Calculated properties

With RPBE//r²SCAN+rVV10, we obtain for the reaction Sr* + 2 F* + 2 Zn(C2H5)2(g) → Sr vacancy + Sr(C2H5)2(g) + 2 ZnF(C2H5)(g) at a top Sr atom (originally bonded to 7 F) on SrF2 (111) (simulation cell with a 1.29 nm² cross-section parallel to the surface) (remark: r2SCAN+rVV10 missed its lab check on which materials etch) an overall ΔE per removed atom of 8.25 eV.

Calculations on a single CuInP2S6-type layer of AgSbP2S6 (energy-minimized from a polar starting model) with PBEsol with spin-orbit coupling (remark: not checked against measurements; another form is lower than the polar one) yield a calculated bandgap energy of 1.55 eV.

When OsAl (Pm-3m) is measured, the formation enthalpy is -0.399 eV/atom (powder, direct synthesis calorimetry). Calculations on OsAl in Pm-3m with PBEsol on r²SCAN geometries yield an E_form of -0.35 eV/atom.

Calculations on gaseous CaF2 (name: calcium difluoride) with G0W0@ωB97X-D3(BJ)//ωB97X-D3(BJ) (remark: not checked against measurements) yield a vertical ionization energy from occupied level 2 (counted from the HOMO, degenerate levels as one) of 12.8 eV, a vertical ionization energy from occupied level 3 (counted from the HOMO, degenerate levels as one) of 13.5 eV and a vertical ionization energy from occupied level 4 (counted from the HOMO, degenerate levels as one) of 33.6 eV.

Calculations on an O atom (bonded to 1 Si at 1.60 Å and 1 Ga at 1.84 Å with an angle of 124°; 3.5 Å from the defect's centre; 0.7 Å into the amorphous SiO2 from the interface) at an N vacancy with added 2 H (charge 0; spin moment 1 μB; 0.3 Å into the amorphous SiO2 from the interface) in a stack of GaN(1-100)–SiO2 interface structure with HSE06 ΔSCF (remark: atoms' shifts narrowly missed their lab check; one small model of the interface; the mean of any spin-split line; atoms move off their sites; a lower structure may be missing) yield an O 1s chemical shift from the average binding energy in the bulk-like region of the amorphous SiO2 in the absence of the defect of -1.29 eV.

Calculations on P42/nmc-phase ZrO2 whose cation sites are 3.12% Y and whose anion sites are 1.56% H (no applied stress, one SQS realization with cell contents Zr31YO63H) with HSE (remark: not checked against measurements) yield an average high-frequency dielectric constant ε_∞ of 4.72.

Calculations on GaN (wurtzite), Li content 12.5% and Zr content 25% of cation sites (no applied stress, one SQS realization with cell contents Ga30Zr12Li6N48) with HSE06 on r²SCAN+rVV10 geometries (remark: this method missed its lab check) yield a calculated bandgap energy (counting any defect levels) of 2.72 eV.

Calculations on the reaction Ir(EtCp)(chd)* + O* → Ir(cyclo[C(CHCH3)CHCHCHCH])(chd)* + OH* on Ir(211) precovered with 7.7 O per nm² (1.82 nm² cell, chd: 1,3-cyclohexadiene) with r²SCAN+rVV10//rev-vdW-DF2 (remark: the same calculation in rev-vdW-DF2 missed its lab check on clean surfaces' barriers; the clean surface's cell may differ in width) yield a ΔΔE_TS (covered − clean, each vs. gas phase) of 3.55 eV.

Calculations on aqueous-phase Si–F scission of Si(OH)3-F by the OH⁻ ion (explicit solvation by 6 further H2O, 1 mol dm⁻³ etchant, by an associative mechanism) with r²SCAN-D4/SMD//B3LYP-D4 (remark: this method missed its lab check) yield a ΔG of the reactant complex vs. separated reactants (25 °C) of -34.4 kJ mol⁻¹, a Gibbs free energy difference ΔG at 25 °C of transition state 1 (Si-O formation accompanied by H transfer) with respect to the sum of the isolated reactants of 19.7 kJ mol⁻¹, a ΔG(INT) vs. separated reactants (adduct, 25 °C) of -22.3 kJ mol⁻¹, a ΔG of TS2 vs. separated reactants (Si–F cleavage, 25 °C) of -1.2 kJ mol⁻¹ and a free energy of the product complex with respect to the isolated reactants at 25 °C of -45.9 kJ mol⁻¹.

With r²SCAN with a full core hole, we obtain for an O atom (of a hydroxyl; neighbours Zn at 1.99 Å (which has 4 O), Zn at 2.03 Å (4 O), Zn at 2.12 Å (6 O); H at 0.986 Å; 0.99 Å from the defect) at interstitial H (charge +1; as a hydroxyl; nearest metals Zn at 2.3 Å, Zn at 2.4 Å, In at 2.5 Å, Zn at 2.5 Å and Zn at 2.6 Å) in a-InZnO (In:Zn = 1:2) (remark: such values missed their lab check; a learned potential made the glass) a shift in the O K-edge absorption threshold with respect to the same atom without the defect of 1.85 eV and an O K-edge absorption centroid shift relative to the same atom without the defect of 1.09 eV.

Calculations on a defect pair of a lanthanum-on-zirconium substitution and a lanthanum-on-zirconium substitution in ordered Hf0.5Zr0.5O2 in Pc (polar orthorhombic phase, Hf and Zr in alternate (001) planes, charge -1, spin 1/2, about C1 symmetry, nucleus: O with 2 Hf at 2.08 to 2.13 Å and 2 La at 2.30 to 2.39 Å, 4.59 Å from the atom with the most spin) with HSE (remark: this charge is never the stable one) yield an isotropic ¹⁷O HFCC of -4.68 MHz, an anisotropic ¹⁷O hyperfine coupling constant b (A∥ = a + 2b) of -3.14 MHz, a ¹⁷O nuclear quadrupole coupling e²Qq/h of -2.01 MHz, a η_Q of 0.76, an atomic spin population (Voronoi partitioning) of 0.018 electrons and a s contribution to the site's PAW-sphere spin magnetisation of 0.001 electrons.

Calculations on the second transition state in the aqueous cleavage of the Si-O bond of Si(CH3)2-O in the ring Si(CH3)2O(SiH2O) (a cluster model of a low-k organosilicate) by water (helped by H3PO4) (3 further explicit waters, etchant at 1 mol/L, associative path; at this point: Si-O breaks and 2 H transfers) with ωB97M-V/SMD//B3LYP-D4 yield a WBI of the Si–O bond to the leaving group of 0.29, an intrinsic atomic orbital partial charge on the central silicon atom of 1.64 e and a q_IAO(leaving O) of -0.99 e.